DFT results

PBEsol predicts that cubic ordered Mg0.75Zn0.25O (Pm-3m) (+2% biaxial strain in the (001) plane) (remark: without LO-TO splitting) has a highest Γ-point phonon frequency of 536 cm^-1.
WC gives rock-salt ScN (+4.5% uniaxial strain along [111]) (remark: without LO-TO splitting) a highest Γ-point phonon frequency of 290 cm^-1. Measurements on ScN (Fm-3m) find a highest zone-centre phonon of 340.7 cm⁻¹ (film, spectroscopic ellipsometry).
SevenNet-0 (machine-learned potential) predicts that tetragonal CaNiN (calcium nickel nitride) (P42/mmc) (remark: without LO-TO splitting) has a highest Γ-point phonon frequency of 827 cm^-1.
PBEsol gives monoclinic Ag2HgSiSe3Te (Cm) (remark: without LO-TO splitting) a highest Γ-point phonon frequency of 391 cm^-1.
PBEsol gives monoclinic Ba3In2As3P (C2) (at 1 GPa) (remark: without LO-TO splitting) a highest Γ-point phonon frequency of 303 cm^-1.
r2SCAN+D3(BJ) gives tetragonal NaMg2AlS4 (sodium magnesium aluminum sulfide) (I-42m) (-1.2% biaxial strain in the (100) plane) (remark: without LO-TO splitting) a highest Γ-point phonon frequency of 457 cm^-1.
HSE06 predicts that tetragonal HfPt2Si2 (hafnium platinum silicide) (I4/mmm) (remark: without LO-TO splitting) has a highest Γ-point phonon frequency of 558 cm^-1.
r²SCAN gives L21 TiCu2Al (-1.5% uniaxial strain along [110]) (remark: without LO-TO splitting) a highest Γ-point phonon frequency of 311 cm^-1.
PET-OMat-S+D3(BJ) (machine-learned potential) predicts that hexagonal ZrS2 (zirconium sulfide) (P63mc) (+3% uniaxial strain along [11-20]) (remark: without LO-TO splitting) has a highest Γ-point phonon frequency of 340 cm^-1. In the lab, unstrained ZrS2 (1T trigonal (phase I), P-3m1) shows a highest zone-centre phonon of 332.7 cm⁻¹ (powder, Raman scattering).
PBEsol predicts that tetragonal CaAl2GaSi (calcium aluminum gallium silicide) (I4mm) (on the lattice of BaAl2GaSi) (remark: without LO-TO splitting) has a highest Γ-point phonon frequency of 312 cm^-1.
PET-OMAD-S (machine-learned potential) predicts that orthorhombic HgPbS (mercury lead sulfide) (Pmn21) (remark: without LO-TO splitting) has a highest Γ-point phonon frequency of 206 cm^-1.
PET-MAD-S 1.6 (machine-learned potential) gives Cs2ThBr2I4 (C2/m) (remark: without LO-TO splitting) a highest Γ-point phonon frequency of 182 cm^-1.
SevenNet-l3i5 (machine-learned potential) predicts that orthorhombic Ti3MoC3N (Amm2) (remark: without LO-TO splitting) has a highest Γ-point phonon frequency of 731 cm^-1.
PBEsol predicts that cubic intermetallic MgHfPd2 (Fm-3m) (remark: without LO-TO splitting) has a highest Γ-point phonon frequency of 267 cm^-1.
r²SCAN gives cubic Ba6HfO8 (barium hafnium oxide) (Fm-3m) (at 1 GPa) (remark: without LO-TO splitting) a highest Γ-point phonon frequency of 559 cm^-1.
PET-OMat-S (machine-learned potential) predicts that orthorhombic EuMnSbF (Pmmn) (at 1.5 GPa) (remark: doubtful: it relaxed to a cell whose proportions differ from the given one's by over 8%; without LO-TO splitting) has a highest Γ-point phonon frequency of 228 cm^-1.
r²SCAN predicts that La2Rh4NiPdB2 (I4/mmm) (+3% uniaxial strain along [001], other dimensions held) (remark: without LO-TO splitting) has a highest Γ-point phonon frequency of 578 cm^-1.
HSE06 gives TiNbVW (F-43m) (+1.5% biaxial strain in the (001) plane, other dimensions held) (remark: without LO-TO splitting) a highest Γ-point phonon frequency of 216 cm^-1.
HSE06 gives trigonal In4P2NSb (P3m1) (remark: without LO-TO splitting) a highest Γ-point phonon frequency of 531 cm^-1.
PET-OMat-S (machine-learned potential) predicts that CuAsSe (P-3m1) (remark: without LO-TO splitting) has a highest Γ-point phonon frequency of 240 cm^-1.
GFN1-xTB (tight binding) gives tetragonal ordered In0.8Al0.2P0.8As0.2 (I-4m2) (at 1 GPa) (remark: without LO-TO splitting) a highest Γ-point phonon frequency of 383 cm^-1.
r²SCAN predicts that tetragonal intermetallic Ti2Cu (I4/mmm) (remark: without LO-TO splitting) has a highest Γ-point phonon frequency of 299 cm^-1.
PBEsol predicts that rhombohedral ordered AlP0.5As0.25Sb0.25 (R3m) (remark: without LO-TO splitting) has a highest Γ-point phonon frequency of 443 cm^-1.
BEEF-vdW gives La2PdCu (Fm-3m) (remark: without LO-TO splitting) a highest Γ-point phonon frequency of 100 cm^-1.
PBEsol gives Sc2Te3 (P21/m) (remark: without LO-TO splitting) a highest Γ-point phonon frequency of 265 cm^-1.
r²SCAN predicts that trigonal BaMnWO6 (barium manganese tungsten oxide) (P312) (+2% uniaxial strain along [11-20]) (remark: without LO-TO splitting) has a highest Γ-point phonon frequency of 796 cm^-1.
r2SCAN+D3(BJ)-ATM gives Rb2Li2MgZnSe4 (C222) (remark: without LO-TO splitting) a highest Γ-point phonon frequency of 432 cm^-1.
r²SCAN gives tetragonal LaNbSe4 (lanthanum niobium selenide) (I41/a) (remark: without LO-TO splitting) a highest Γ-point phonon frequency of 303 cm^-1.
EAM (force field) gives NiAl5 (C2/m) (remark: without LO-TO splitting) a highest Γ-point phonon frequency of 315 cm^-1.
PET-MAD-S 1.6 (machine-learned potential) gives trigonal Hf4Al2CF (P-3m1) (remark: without LO-TO splitting) a highest Γ-point phonon frequency of 629 cm^-1.
MACE-MPA-0 (machine-learned potential) gives tetragonal intermetallic Hf3ScAg4 (I4mm) (remark: without LO-TO splitting) a highest Γ-point phonon frequency of 217 cm^-1.
optB88-vdW predicts that trigonal TiP2O6F2 (P-3m1) (remark: doubtful: it relaxed to a cell whose proportions differ from the given one's by over 8%; without LO-TO splitting) has a highest Γ-point phonon frequency of 1115 cm^-1.